Simulation summary

1. Ir6TaGeSi (P-6): MACE-MPA-0 (machine-learned potential) formation energy per atom -0.21 eV atom⁻¹
2. PbSbAsO6 (P312), (0001) in-plane biaxial strain of -1%: DFT (LDA) theoretical electronic band gap 2.05 eV
3. γ′-Fe4C, +3% biaxial (001) strain at constant perpendicular cell length: PET-OMat-S (machine-learned potential) strain energy 23.38 meV atom⁻¹, direction-averaged in-plane stress σip (positive for tension) 10.40 GPa
4. SiGe11 (P3m1): Tersoff (force field) V/N 22.4 Å³/atom
5. CaLaCu4Ge4 (C2/m): PET-OMAD-S (machine-learned potential) V/N 17.3 Å³/atom
6. Cd3SSe2 (Immm): DFT-r2SCAN density 6.577 g/cm^3, avg. NN distance rNN 2.778 Å, a 3.969 Å, b-axis lattice constant 5.624 Å, c-axis lattice parameter 11.93 Å, ⟨d⟩ from the Cd site to its 6 NNs 2.811 Å
7. Fe3Co4Ni5 (Pmm2), shear strain of +5.4% between the [001] and [010] directions: DFT-r2SCAN total magnetic moment per atom 1.57 μB/atom
8. GeSiO4 (Cmmm), (001) in-plane biaxial strain of +0.8%: DFT-PBE V/N 9.0 Å³/atom
9. Sn3S2 (P21/m): RPBE (remark: doubtful: it includes the strain energy of another functional's geometry) formation energy per atom -0.12 eV atom⁻¹
10. Sn4S5Se3 (P3m1): PBE+D3(BJ) average electron effective mass 0.33 m0
11. CoFe2Ni (Pmm2): DFT-PBE density of states within about 0.2 eV of the Fermi energy 1.043 states/eV per atom, spin polarisation of the electronic states near the Fermi level -68.47 %, maximum spin magnetic moment on a single atom 2.583 Bohr magnetons, intraband plasma frequency ωp (isotropic average) 5.604 eV, ⟨ρλ⟩ (orientational average) 7.881 10⁻¹⁶ Ω m²
12. Sn2SrTi3O9 (Cmmm), P = 4 GPa: DFT-r2SCAN theoretical electronic band gap 1.40 eV
13. WCo3PtNi3 (P-4m2): DFT-PBEsol density of states within about 0.2 eV of the Fermi energy 1.079 states/eV per atom, spin polarisation of the electronic states near the Fermi level -42.95 %, maximum spin magnetic moment on a single atom 0.913 Bohr magnetons
14. SrHfO3 (Imma), (001) in-plane biaxial strain of -3%: PET-MAD-S 1.6 (machine-learned potential) strain energy 24.55 meV atom⁻¹, direction-averaged in-plane stress σip (positive for tension) -10.02 GPa
15. VMnZn6 (P4/mmm): DFT-PBEsol (remark: doubtful) V/N 13.1 Å³/atom
16. Pb4SSe2Te (R3m), (0001) in-plane biaxial strain of -0.5%: DFT-PBE average electron effective mass 0.14 m0
17. MnFe2 (P-3m1), -4.5% biaxial (0001) strain at constant perpendicular cell length: MEAM (force field) lowest Γ-point phonon frequency excluding acoustic modes (imaginary reported as negative) 91.04 1/cm
18. zincblende GaSb: DFT-r2SCAN Voigt–Reuss–Hill shear modulus 35.31 GPa, E_Hill 86.94 GPa, elastic tensor component C11 86.89 GPa, elastic tensor component C12 37.38 GPa, elastic tensor component C44 44.79 GPa [experimental value: shear modulus 34 GPa (polycrystal, 298 K), Young's modulus 85 GPa (polycrystal, 298 K), C11 88.5 GPa (single crystal, 298 K, adiabatic), C12 41.2 GPa (302 K, ultrasonic pulse-echo), C44 43.16 GPa (298 K, ultrasonic wave velocities)]
19. LaEuP2O8 (I-4m2): DFT-PBEsol V/N 13.1 Å³/atom
20. Na3BiSe4 (I-43m): DFT (LDA) polycrystalline longitudinal sound velocity 2.477 km/s, transverse wave speed cT in a polycrystalline solid 1.046 km/s, Debye characteristic temperature from elastic data 121.6 K
21. CdSnO2 (Pmm2): r²SCAN+D3(BJ) theoretical electronic band gap 0.52 eV
22. Au (Fm-3m): RPBE density of states within about 0.2 eV of the Fermi energy 0.295 states/eV per atom, average electron speed at the Fermi level 13.27 10⁵ m/s, Voigt–Reuss–Hill shear modulus 16.30 GPa, E_Hill 46.81 GPa, elastic tensor component C11 135.0 GPa, elastic tensor component C12 115.2 GPa [experimental value: shear modulus 27 GPa (approximate value), Young's modulus 79 GPa, C11 196 GPa (single crystal), C12 163 GPa (single crystal, 300 K)]
23. Pb2BiNbO6 (Amm2), (010) in-plane biaxial strain of -2%: DFT-PBE V/N 17.8 Å³/atom
24. MgCd2HgS4 (Cm), at the lattice parameters of MgCd2HgSe4: DFT-PBEsol theoretical smallest valence-to-conduction band gap at the same k-point 0.732 eV